chalcopyrite CuBSe2 (I-42d, No. 122), -4.5% (001) biaxial strain, out-of-plane dimension fixed / vdW-DF-cx / total energy per atom referenced to zero strain 56.17 meV atom⁻¹ / mean in-plane stress σ∥ (positive = tensile) -12.79 GPa
cubic double perovskite Ba2ScTaO6 / r2SCAN meta-GGA / atomic volume 14 Å^3/atom
monoclinic IrSbP (P21/c, No. 14) / TASK (remark: doubtful) / harmonic average of the effective mass of holes over crystal directions 0.326 m0
orthorhombic TlVF8 (Amm2, No. 38), uniaxial [001] strain of +1% / r2SCAN meta-GGA / me* 0.55 m0
cubic Nb6MnAl (Pm-3, No. 200) / DFT (PBEsol) / Hill-averaged Poisson ratio 0.316 / speed of sound (longitudinal, polycrystalline) 6.064 km/s / polycrystalline shear wave velocity 3.143 km/s / elastic Debye temperature θD 412.2 K
HfTiCoSi2 (I-4m2) / MACE-MPA-0 (machine-learned potential) / elastic modulus C44 29.25 GPa / Hill-averaged Poisson ratio 0.406
Co3Ni2AgSb6 (R-3) / DFT (PBEsol) / electronic density of states near the Fermi level (within about 0.4 eV) 0.633 states/eV per atom
trigonal SrLaPt2P2 (P-3m1, No. 164), +2% (0001) biaxial strain, out-of-plane dimension fixed / MS-PBEl / electronic density of states near the Fermi level (within about 0.2 eV) 0.210 states/eV per atom / total energy per atom referenced to zero strain 15.11 meV atom⁻¹ / mean in-plane stress σ∥ (positive = tensile) 5.447 GPa
monoclinic Lu2C2N4O (C2/c, No. 15), -1.5% (001) biaxial strain / r2SCAN meta-GGA / calculated bandgap 4.0 eV
tetragonal TaMoN (P4/nmm, No. 129), uniaxial [001] strain of +2% / DFT-LDA / electronic density of states near the Fermi level (within about 0.2 eV) 0.263 states/eV per atom
monoclinic LiH2I (P21/m, No. 11), +0.75% (001) biaxial strain / rev-vdW-DF2 / total energy per atom referenced to zero strain 0.216 meV atom⁻¹ / mean in-plane stress σ∥ (positive = tensile) 0.215 GPa
orthorhombic Hf2ZrVN4 (Pmmm, No. 47), 9 GPa / r2SCAN meta-GGA / magnetic moment 0.3 μ_B/atom
monoclinic BaSbAs (P21/m, No. 11) / OFR2 (remark: doubtful: it includes the strain energy of another functional's geometry) / E_f -0.9 eV per atom
hexagonal RbKNaSb (P63mc, No. 186) / DFT (PBEsol) / calculated lowest direct band-gap energy E_dir 0.391 eV
orthorhombic VW2Si6 (Immm, No. 71) / DFT-LDA / electronic density of states near the Fermi level (within about 0.2 eV) 0.307 states/eV per atom
triclinic C5H10N10O2 (P-1, No. 2), 0.5 GPa / r²SCAN+D3(BJ)-ATM / harmonic average of the effective mass of holes over crystal directions 4.629 m0
Ca4TeSF4 (Cmmm) / DFT (PBEsol) / median photon energy of the optical transitions 5.696 eV
L12 LaPd3 (Pm-3m) / rev-vdW-DF2 / atomic volume 19 Å^3/atom [experimental value: volume 18.89 Å³/atom (diffraction)]
rhombohedral Cu3Pb (R-3m, No. 166) / PET-OMat-S (machine-learned potential) / atomic volume 16 Å^3/atom
orthorhombic ordered Ga0.25Al0.75P0.5As0.5 (Cmm2, No. 35) / HSE06 hybrid DFT / calculated bandgap 2.0 eV
tetragonal AgBSe2 (I-42d, No. 122) / HSE06 hybrid DFT (remark: doubtful) / harmonic average of the effective mass of holes over crystal directions 0.370 m0
ZrTe5 (Cmcm), -2% biaxial strain in the (001) plane / MACE-MPA-0+D3(BJ) (machine-learned potential) / atomic volume 32 Å^3/atom
orthorhombic barium disilicide, +1.2% (100) biaxial strain / DFT (PBEsol) / me* 0.34 m0
tetragonal RuPd3Ge2Si2 (P4mm, No. 99), +0.75% (001) biaxial strain / DFT (PBEsol) / lattice parameter a 3.367 Å / unit cell dimension c 10.23 Å / theoretical density 8.897 g/cm^3 / mean NN distance 2.482 Å / smallest first-neighbour distance of palladium 2.462 Å / maximum distance from Pd to its first-shell neighbors 2.962 Å
monoclinic Ru4Cu2NiAl7 (C2/m, No. 12) / DFT (PBEsol) / calculated bandgap 0.0 eV
trigonal Sc3TiSn2N2 (P3m1, No. 156) / r2SCAN meta-GGA / lattice parameter a 3.246 Å / unit cell dimension c 14.22 Å / theoretical density 5.733 g/cm^3 / mean NN distance 2.401 Å / smallest first-neighbour distance of nitrogen 2.156 Å / maximum distance from N to its first-shell neighbors 2.225 Å
orthorhombic Hf3WCo2Ge3 (Amm2, No. 38) / HSE12s+SOC / atomic volume 16 Å^3/atom
cubic neptunium dodecaboride (Fm-3m, No. 225) / DFT (PBEsol) / spin polarization around the Fermi energy 48.32 %
tetragonal MgLi2SiS4 (I-42m, No. 121) / N12 / me* 0.55 m0
tetragonal CaIn2Te4 (I422, No. 97) / revTPSS / harmonic average of the effective mass of holes over crystal directions 0.269 m0
orthorhombic Cd2LaPt (Cmcm, No. 63) / r²SCAN+SOC / electronic density of states near the Fermi level (within about 0.2 eV) 0.396 states/eV per atom
hexagonal Cu2SnSb (P-6m2, No. 187) / DFT (PBEsol) / E_f -0.1 eV per atom